How well do first-principles methods describe KSb4F13 (I4/m)?

### Volume
| source | value | notes |
|---|---|---|
| HSE06+D3 | 15.8 Å³/atom | calculated |
| r²SCAN+D3 | 15.46 Å³/atom | calculated |
| r²SCAN+rVV10 | 15.17 Å³/atom | calculated |
| expt. | 16.42 Å³/atom | diffraction |